DFT results

SevenNet-l3i5 (machine-learned potential) gives tetragonal Co₁₅Al₄ (space group P4/mmm) (-3% biaxial strain parallel to (001), zero out-of-plane strain) a strain energy E_s of 23.44 meV/atom and a mean biaxial stress (tension positive) of -11.43 GPa.
PET-OMAD-S (machine-learned potential) predicts that BaCu2PAs (space group P4mm) has an E_f of -0.33 eV per atom.
PBE+U predicts that rhombohedral Co₂Sn₃O₈ (space group R3̄m) has a largest local spin magnetic moment μ_spin of 2.670 μ_B.
GGA-PBEsol gives rhombohedral GeSiCSn (space group R3m) a lattice parameter a of 3.725 Å, a unit cell dimension c of 18.36 Å, a ρ of 5.226 g/cm³, a mean NN distance of 2.094 Å, a distance from silicon to the closest atom in its first coordination shell of 1.890 Å and a longest Si–neighbour distance in the first coordination sphere of 1.890 Å.
DFT-LDA predicts that TaNbP2 (space group Imm2) has a bulk modulus B of 221 GPa.
PET-OMat-S (machine-learned potential) predicts that tetragonal Ni₁₂LiAl₃ (space group P4/mmm) has a bulk modulus B of 171 GPa.
Experimentally, unstrained SnSe2 (P-3m1) has a volume of 25.74 Å³/atom (diffraction). DFT-LDA predicts that CdI2-type SnSe₂ (+1.5% axial strain in the [112̄0] direction) has a volume of 24.6 A^3/atom.
r2SCAN meta-GGA gives orthorhombic ScTaO₄ (space group Cmmm) a lattice parameter a of 6.675 Å, a lattice constant b of 6.870 Å, a unit cell dimension c of 3.127 Å, a ρ of 6.714 g/cm³ and a mean NN distance of 2.000 Å.